formula; symmetry; method; volume [Å^3/atom]; measured
CuMgSi2O6; C2/c; r2SCAN+U; 10.3; -
Ba2PtP2; C2/m; r2SCAN+rVV10; 26.4; -
CsLiPb2Cl6; P1; r2SCAN+rVV10; 30.6; -
CsTl2RhF6; P21/c; r²SCAN; 19.9; -
C2H12O4S; P21/c; r2SCAN+rVV10; 8.5; volume 9.34 Å³/atom (195 K, diffraction)
CsK3In2Cl6; C2/m; r2SCAN+rVV10; 32.7; -
ScMg2Pt2; Pmmn; r²SCAN; 19.2; -
C8H7ClFNO; Cc; r2SCAN+rVV10; 10.3; volume 11.09 Å³/atom (293 K, diffraction)
BaGeMoO5; C2/c; r2SCAN+U; 14.3; -
BaGeF6; Fm-3m; r²SCAN; 21.1; BaGeF6 (R-3m): volume 13.63 Å³/atom (diffraction)
ZrTiAl; P63/mmc; r²SCAN; 18.5; -
Rb2UBr4F2; C2/m; r2SCAN+U; 31.4; -
C11H12O4; Cc; r2SCAN+rVV10; 8.3; -
La5Rh3Ga2; I213; r²SCAN; 24.8; -
Ag7Se; Fm-3m; r²SCAN; 17.9; -
WPd4Au; Pmmm; r²SCAN; 15.3; -
C6H7ClCoN2O3; P21/c; r2SCAN+rVV10; 10.1; volume 10.84 Å³/atom (293 K, diffraction)
Ru6Cu3Sb8; P-3m1; r²SCAN; 18.7; -
Cu2MnZr8(PO4)12; P-1; r2SCAN+U; 14.3; -
Rb2VPoSe2; C2/m; r2SCAN+rVV10; 35.8; -
Sr2CePaO6; P21/c; r²SCAN; 16.4; -
Nb9W; P21/m; r²SCAN; 17.8; -
La3Ni6Zn2; Im-3m; r²SCAN; 17.0; -
V4GaSiC2; P-6m2; r²SCAN; 11.5; -
TiPd2Pt5; Pbam; r²SCAN; 15.1; -
BaCu2Au3; P6/mmm; r²SCAN; 20.0; -
LiCu3MnSe4; P-43m; r²SCAN; 20.3; -
C16H8Cl2N2O2S2; P-1; r2SCAN+rVV10; 11.2; volume 11.49 Å³/atom (93 K, diffraction)
ZnUSbO6; P-31c; r2SCAN+U; 12.3; -
TaIrAl2; P4/mmm; r²SCAN; 15.0; -
Cs2SrThSe4; P2/m; r2SCAN+rVV10; 35.5; -
CsNaTcCl6; P-31c; r2SCAN+rVV10; 32.7; -